Simulation summary

Crystal  Space group  Case  Functional  Cell volume per atom [Å³/atom]  experimental value
N5 Nb1 Ti4  R-3m  -1.5% [0001] uniaxial strain  SevenNet-0 (machine-learned potential)  9.9  -
Al2 As2 Ga1 P1  Cm  -  SevenNet-0+D3(BJ) (machine-learned potential)  21.9  -
Mo2 Se3 Te5 W2  Pm  ε_biax = -0.75% in the (001) plane  PBE+D3(BJ)  22.8  -
8H-SiC  -  +0.75% [11-20] uniaxial strain  MACE-MPA-0+D3(BJ) (machine-learned potential)  10.4  unstrained SiC (8-layer polytype, P63mc): volume 10.34 Å³/atom (diffraction)
Ba3 O9 Ti2 Zr1  P4mm  under 20 GPa  DFT (r2SCAN)  12.3  -
ordered Mg0.6Cd0.4O  I4/mmm  ε_biax = +1.2% in the (100) plane  PET-OMAD-S (machine-learned potential)  11.3  -
ordered W0.5Mo0.5O3  P21/m  under 4 GPa  DFT (PBEsol)  13.6  -
Ag1 Cl2 Cu1  R-3m  under 12 GPa  DFT (PBEsol)  15.4  -
Na1 O1  P-62m  ε_biax = -2.4% in the (11-20) plane  DFT (LDA)  11.1  unstrained Na1 O1 (P-62m): volume 12.48 Å³/atom (diffraction)
wurtzite ZnS  -  ε_biax = +2% in the (10-10) plane  PET-OMat-S (machine-learned potential)  20.7  unstrained ZnS (P63mc): volume 19.81 Å³/atom (diffraction)
Li2 O3 Ta2 Te3  R3  -  DFT (PBEsol)  18.4  -
ordered Zr0.5Ti0.5O2  P-4m2  -  DFT (r2SCAN)  10.6  -